Calculated properties

r2SCAN run on monoclinic Nb12O29, biaxially strained by +0.8% in the (100) plane finished: lattice constant a = 20.75 angstrom, unit-cell parameter b = 3.847 angstrom, lattice parameter c = 15.89 angstrom, ρ = 4.515 g/cc, nearest-neighbor distance averaged over all atoms = 1.870 angstrom, minimum distance from O to its nearest neighbors = 1.754 angstrom [experiment: Nb12O29 (C2/m): a = 20.717 Å (diffraction, on the paper's own axes)]
PET-MAD-S 1.6 (machine-learned potential) run on Ba2Pt2Pd2Sb3 (barium platinum palladium antimonide) (No. 119) finished: formation energy = -0.84 eV/atom
PBEsol run on Co-Ni-Al compound CoNiAl (No. 156) finished: magnetization M = 0.58 μB/atom
LDA run on Mo-Cu-Al compound MoCuAl2 (No. 123) finished: cell volume per atom = 13.5 Å3/atom